Calculated properties

C4H6S4 in P21/c, No. 14; r2SCAN+D3(BJ); volume: 13 Å³ per atom; vs experiment: volume 13.47 Å³/atom (293 K, diffraction)